[DFT (PBE)] Mo5As4 (I4/m): DOS near E_F (about ±0.2 eV) = 0.460 states/eV per atom
[DFT (PBE)] orthorhombic Pb2SbTaO6 (Pmm2): CBM effective mass = 0.49 m₀
[DFT (PBEsol)] monoclinic Si3GeO8 (C2): formation energy from the elements = -2.48 eV atom⁻¹
[MACE-MPA-0 (machine-learned potential)] B3 beryllium selenide: mean atomic volume = 17.8 Å³ per atom
[Stillinger-Weber (force field)] rhombohedral ZnHg6SeTe6 (R3m), (0001) plane strained biaxially by +2%: strain energy E_s = 5.913 meV per atom, mean biaxial stress (tension positive) = 1.452 GPa
[SevenNet-l3i5 (machine-learned potential)] MgZrRuZn (F-43m): formation energy from the elements = -0.26 eV atom⁻¹
[DFT-LDA] orthorhombic AlZnCuP2 (Pmmm), in the CuZnAlAs2 lattice: theoretical VBM–CBM gap = 0.00 eV
[GFN1-xTB (tight binding)] trigonal AlGa3In2P6 (P3m1): shear modulus (VRH average) = 33.79 GPa, E_VRH = 87.47 GPa, second-order elastic constant C11 = 118.3 GPa, second-order elastic constant C12 = 47.25 GPa, second-order elastic constant C13 = 42.41 GPa, second-order elastic constant C33 = 137.4 GPa
[DFT (PBE)] PtTiS2Te2, two-dimensional (2D) nanosheet (remark: doubtful): work function φ = 4.45 eV
[r2SCAN+D3(BJ)] SnPBr (P3m1): hole eff. mass (directional harmonic avg.) = 0.619 m₀
[vdW-DF2] WGeSi (I4mm), +2.25% biaxial strain in the (100) plane, other dimensions held: DOS near E_F (about ±0.2 eV) = 0.224 states/eV per atom, Fermi-surface average of v_F = 4.546 10⁵ m/s
[DFT (PBEsol)] tetragonal RuHfSe4 (P4/mmm): density = 8.195 g/cm³, average nearest-neighbor distance = 2.660 Å, a-axis length = 4.382 Å, lattice parameter c = 6.283 Å, mean distance d_avg of the 4 nearest atoms from the Ru site = 2.641 Å
[MACE-MPA-0 (machine-learned potential)] cubic Al (aluminum) (Fm-3m): mean atomic volume = 16.5 Å³ per atom [experiment: volume = 16.41 Å³/atom (diffraction)]
[LAK] tetragonal Zr2CaBaO6 (P4/mmm) (remark: doubtful): hole eff. mass (directional harmonic avg.) = 1.328 m₀
[r2SCAN meta-GGA] orthorhombic Fe2LiNaF6 (Amm2), treated as non-magnetic (remark: doubtful: it includes the strain energy of another functional's geometry): ΔE relative to the FM-initialized calculation = 1497 meV per Fe atom
[DFT-LDA] orthorhombic Al2GaB2As5 (Imm2): CBM effective mass = 0.36 m₀
[DFT (PBE)] orthorhombic Mn2SSe (C222), +2.25% shear, axes [001] and [100]: strain energy E_s = 0.650 meV per atom, τ_shear = 0.441 GPa
[DFT (PBE)] rhombohedral ZnSiN2 (zinc silicon nitride) (R3m): a-axis length = 3.086 Å, lattice parameter c = 15.69 Å, density = 4.678 g/cm³, average nearest-neighbor distance = 1.790 Å, d_min(Si–first shell) = 1.658 Å, largest Si–ligand distance in the first coordination shell = 1.658 Å
[MACE-MPA-0 (machine-learned potential)] cubic Ag6Mo (Fm-3m): formation energy from the elements = 0.50 eV atom⁻¹
[DFT (PBE)] tetragonal LiNaH2 (P4/mmm), (001) plane strained biaxially by -1%: theoretical lowest direct band-gap energy E_dir = 3.997 eV
[HSEsol] hexagonal Sc2O2S (scandium oxysulfide) (P63/mmc), uniaxially strained by +1.5% along [1-100], zero transverse strain: theoretical VBM–CBM gap = 3.14 eV
[DFT (PBEsol)] TiSi (Cmmm): lowest optical-branch frequency at the BZ center (negative for an imaginary mode) = 151.9 1/cm
[DFT-LDA] orthorhombic InNiZr2Li (Cmmm), (001) plane strained biaxially by -0.5%: mean atomic volume = 17.3 Å³ per atom
[PET-MAD-S 1.6 (machine-learned potential)] perovskite barium stannate, (111) plane strained biaxially by +1.5%: mean atomic volume = 14.4 Å³ per atom [experiment: unstrained BaSnO3 (Pm-3m): volume = 13.87 Å³/atom (diffraction)]